Simulation summary

| Crystal | Space group | System | Theory | Cell volume per atom [Å³ per atom] | experiment |
|---|---|---|---|---|---|
| CoNiGeSi | No. 25 | (100) in-plane biaxial strain of -3% | SevenNet-0 (machine-learned potential) | 12 | - |
| PbSiGe2 | P3m1 | - | DFT (PBE) | 27 | - |
| Fe3Co3PtNi5 | No. 6 | -2.4% uniaxial deformation along [001] | PET-OMat-S (machine-learned potential) | 11 | - |
| CdZnSnO4 | Pmma | +0.8% biaxial strain in the (001) plane | vdW-DF-cx | 13 | - |
| GeSb | P4/mmm | - | MACE-MPA-0 (machine-learned potential) | 25 | - |
| InGa2Al2N5 | No. 160 | -1.5% uniaxial deformation along [1-100] | DFT (PBEsol) | 12 | - |
| ordered InP0.5As0.5 | No. 156 | - | DFT (PBEsol) | 27 | - |
| ordered Sn0.5Ge0.5 | No. 194 | - | PET-OMAD-S (machine-learned potential) | 24 | - |
| ordered Ta0.5Nb0.5C | No. 25 | - | DFT-LDA | 11 | - |
| InWO3 | No. 221 | initialized in the R-3c phase | PET-OMat-S (machine-learned potential) | 13 | - |
| K6Si2O7 | No. 14 | (100) in-plane biaxial strain of +3% | r2SCAN meta-GGA | 18 | unstrained K6Si2O7 (P21/c): volume = 17.05 Å³/atom (diffraction) |
| HfSn3S8 | P-4m2 | at 6 GPa | r2SCAN+D3(BJ) | 20 | - |
| NiAs-type NbS | - | - | r2SCAN meta-GGA | 16 | volume = 15.42 Å³/atom (diffraction) |
| B2AsPO8 | No. 82 | - | MACE-MPA-0 (machine-learned potential) | 12 | - |
| W3MoO12 | P4/mmm | -2.4% biaxial strain in the (110) plane | DFT (PBEsol) | 13 | - |
| KB2C6 | No. 38 | +1.5% uniaxial deformation along [010] | DFT (PBE) | 14 | - |
| Ba2CaOsO6 | No. 225 | at a pressure of 3 GPa | PET-OMat-S (machine-learned potential) | 15 | Ba2CaOsO6 (Fm-3m) at ambient pressure: volume = 14.60 Å³/atom (diffraction) |
| Cd2Hg3Se2Te3 | No. 44 | - | DFT (PBEsol) | 32 | - |
| Ti2NbVO8 | No. 8 | (001) in-plane biaxial strain of -2% | DFT (PBEsol) | 12 | - |
| Fe2O3 | No. 167 | - | DFT (PBEsol) | 8 | Fe2O3 (C2/c): volume = 10.07 Å³/atom (293 K, diffraction) |
| GeO | P4/nmm | - | rev-vdW-DF2 | 14 | - |
| Pb3SiS | No. 156 | at a pressure of 2 GPa | PBE+SOC | 28 | - |
| TiTa2NbO8 | No. 71 | at a pressure of 6 GPa | r2SCAN meta-GGA | 11 | - |
| CoInMnO4 | No. 15 | - | PBE+U | 12 | - |
| HfZrNb3CN4 | No. 44 | (001) in-plane biaxial strain of -3% | DFT (PBE) | 11 | - |
| alpha-AlF3 | No. 167 | - | DFT (PBE) | 12 | volume = 10.90 Å³/atom (diffraction) |
| TiNbAl4 | No. 38 | - | PET-MAD-S 1.6 (machine-learned potential) | 16 | - |
| Ta4NbW3C4 | No. 6 | - | MACE-MPA-0 (machine-learned potential) | 13 | - |
| B6N5P | No. 8 | - | GFN1-xTB (tight binding) | 11 | - |
| BeLa2Sb2S | No. 187 | - | PET-OMat-S (machine-learned potential) | 35 | - |
| ZnTe | - | at a pressure of 3 GPa | MACE-MPA-0 (machine-learned potential) | 28 | ZnTe (F-43m) at ambient pressure: volume = 28.08 Å³/atom (diffraction) |
| Ga3LuO6 | No. 8 | - | SevenNet-0 (machine-learned potential) | 13 | - |